Calculated properties

When SrMgZrPt2 (space group I-4m2) (on the lattice of SrMgTiPt2) is calculated with r²SCAN, the intrinsic resistivity at 300 K is 53.8 μΩ·cm.

We ran PET-OMAD-S (machine-learned potential) on orthorhombic In$_{2}$GaBSb$_{4}$ (space group Pmm2, no. 25) (remark: without LO-TO splitting) and found that its highest optical phonon frequency at Γ is 491 cm^-1.

When orthorhombic Ge$_{2}$N$_{2}$O (space group Cmc2$_{1}$, no. 36) is calculated with GGA-PBEsol, the V/N is 13.9 Å³/atom. When it is measured, the volume is 13.68 Å³/atom (diffraction).

We ran HSE on orthorhombic Ru$_{2}$PtNi (space group Cmmm, no. 65) and found that its theoretical bandgap is 0.00 eV.